Calculated properties

Calculations on PbSiGe2 (space group R3m) with GGA-PBE (remark: without LO-TO splitting) yield a highest-frequency Γ mode without LO–TO splitting of 346 1/cm.

With GGA-PBEsol, we obtain for a neutral Hf vacancy (next to 3 N) in Hf4Al2CN (space group P-3m1) (32-atom cell) an avg. 1NN radial relaxation around the defect (+ outward, − inward) of 0.104 angstrom and a greatest distance moved by any host atom of 0.104 angstrom.

Calculations on N on the Si site (NSi) in Sn3Ge2Si (space group P3m1) (1 in 4) with LAK yield an electronic DOS in a window of about ±0.4 eV centered on the Fermi energy of 0.157 states/eV per atom.

With vdW-DF-cx, we obtain for the (010) surface of Cs2KRbS6 (space group Cm) (15.3 Å film) (remark: doubtful: it includes the strain energy of another functional's geometry) a surface energy σ of 0.4 J/m^2.

Calculations on CoNi (space group P-6m2) with DFT-LDA yield a net magnetization of 1.1 Bohr magnetons per atom. As measured, CoNi (alloy, Fm-3m) has a saturation moment per atom of 1.235 μB (magnetic induction).

Calculations on NiAs-type SnCu with GGA-PBE (remark: doubtful: it includes the strain energy of another functional's geometry) yield a ΔH_f of 0.0 eV/atom.

Calculations on a sheet of C (space group R-3m) (1 layer) with r2SCAN meta-GGA yield an electron work function of 4.3 eV. Measurements on C (graphene, P63/mmc) find a work function of 4.6 eV (monolayer).

With optB86b-vdW, we obtain for Ti3Cr2N5 (space group C2/m) a spin polarization P close to the Fermi level of -6.97 % and a largest atomic spin magnetic moment of 2.029 μ_B.

With GGA-PBEsol, we obtain for a neutral Ir vacancy defect (VIr) in RhIrO4 (space group Cmmm) (24-atom cell, from the pure elements) a defect formation energy of 4.4 eV.

Calculations on a (001) film of CoPtNi (about 13 Å thick ({0001} on the underlying hexagonal axes), with Al for the outermost Pt) with GGA-PBE yield an electron work function of 4.7 eV.

Calculations on MoNiP (space group P-62m) with GGA-PBEsol yield an a of 5.795 angstrom and a length of lattice vector c of 3.707 angstrom. Experimentally, MoNiP (P-62m) has a = 5.858, c = 3.668 Å (Fe2P type, 298 K, powder X-ray diffraction).

With GGA-PBE, we obtain for a neutral N vacancy defect (VN) (next to 6 Ti) in Ti2NbMoN4 (space group P3m1) (32-atom cell) an electronic DOS in a window of about ±0.4 eV centered on the Fermi energy of 0.549 states/eV per atom.

Calculations on Mo2S3Te (space group Cm) with r2SCAN+D3(BJ) yield a mean atomic volume of 20 Å^3/atom.

With GGA-PBE, we obtain for a neutral S vacancy defect (VS) (site 1 of 3) in a sheet of Bi2Sb2SeS3Te2 (20-atom cell) (remark: doubtful) an electron affinity of 4.6 eV.

Calculations on the (10-11) surface plane of Ga3Ge2 (space group R-3m) (10.5 Å film) with r2SCAN meta-GGA yield an electron work function of 4.2 eV.

With GGA-PBEsol, we obtain for the (111) surface of Ag3Pt (space group Pm-3m) (9.3 Å film) a surface energy σ of 1.2 J/m^2.

With GFN1-xTB (tight binding), we obtain for In on the Ti site (InTi) in TiMoS2Se2 (space group P-6m2) (1 in 4) (remark: doubtful: it relaxed to a cell whose proportions differ from the given one's by over 8%) an electronic DOS in a window of about ±0.4 eV centered on the Fermi energy of 0.605 states/eV per atom.

With GGA-PBEsol, we obtain for the (001) surface plane of FeB-type titanium monosilicide (9.9 Å film) an electron work function of 4.1 eV.

With GGA-PBEsol, we obtain for Zn3S2Se (space group P3m1) an a of 3.851 angstrom, a length of lattice vector c of 9.441 angstrom, a mass density of 4.647 g cm⁻³, a nearest-neighbor distance averaged over all atoms of 2.335 angstrom and a minimum nearest-neighbour distance of 2.312 angstrom.

With GGA-PBEsol, we obtain for Al3P2Sb (space group Imm2) an a of 4.022 angstrom, a unit-cell parameter b of 12.07 angstrom, a length of lattice vector c of 5.693 angstrom, a mass density of 3.179 g cm⁻³, a nearest-neighbor distance averaged over all atoms of 2.414 angstrom and an average bond length from Sb to its 4 closest atoms of 2.630 angstrom.

With GGA-PBE, we obtain for the (10-10) surface of SrCu4As2 (space group R-3m) (3.6 Å film) a nearest-neighbor distance averaged over all atoms of 2.473 angstrom, a slab thickness d between the centres of the outermost atoms of 3.668 angstrom and a minimum nearest-neighbour distance of 2.328 angstrom.

Calculations on the (010) surface plane of Zr2CoP (space group P21/m) (7.3 Å film) with GGA-PBE yield a nearest-neighbor distance averaged over all atoms of 2.415 angstrom, a slab thickness d between the centres of the outermost atoms of 5.604 angstrom and a minimum nearest-neighbour distance of 2.286 angstrom.

With r2SCAN meta-GGA, we obtain for the (100) surface plane of PtNiGe (space group Pmmn) (5.6 Å film) an electronic DOS in a window of about ±0.2 eV centered on the Fermi energy of 0.556 states/eV per atom.

Calculations on Ba2ZnAsBi (space group Ima2) with GGA-PBEsol yield a ΔH_f of -0.9 eV/atom.